PBE0 gives a neutral O monovacancy (4-fold site) in o-hafnium(IV) oxide in Pca2₁ (simulation box of 24 atoms) a calculated HOMO-LUMO energy gap ΔEHL of 3.075 eV.
PBE+D3(BJ) gives substitutional Br on the S site in BiSbSTe₂ in R3m (1/7 substitution) a substitution energy of 0.31 eV.
PW91 predicts that the TiRu₂Cu (110) surface in P4/mmm (8.7 Å slab) (remark: doubtful: it includes the strain energy of another functional's geometry) has an E_surf of 1.77 J m⁻².
PBE+D3(BJ) gives the (10-10) surface of wurtzite CdSe in P63mc (14.9 Å film) (remark: doubtful: it includes the strain energy of another functional's geometry) an E_surf of 0.46 J m⁻².
DFT (r2SCAN) predicts that the (010) surface of CoNiGeSi in Pmc21 (17.7 Å film) has an E_vac − EF of 4.33 eV.
DFT-PBE predicts that SrCu₄As₂ in R3̄m has a mean atomic volume of 17.3 Å³/atom. As measured, SrCu4As2 (R-3m) has a volume of 17.08 Å³/atom (diffraction).
DFT-PBE predicts that Rh₃Te₄ in C2/m (remark: doubtful: it includes the strain energy of another functional's geometry) has a formation energy of -0.30 eV per atom.
PET-OMat-S (machine-learned potential) predicts that substitutional Li on the Mg site in CaMg₂Bi₂ in P3̄m1 (1/12 substitution) has a substitution energy of -0.11 eV.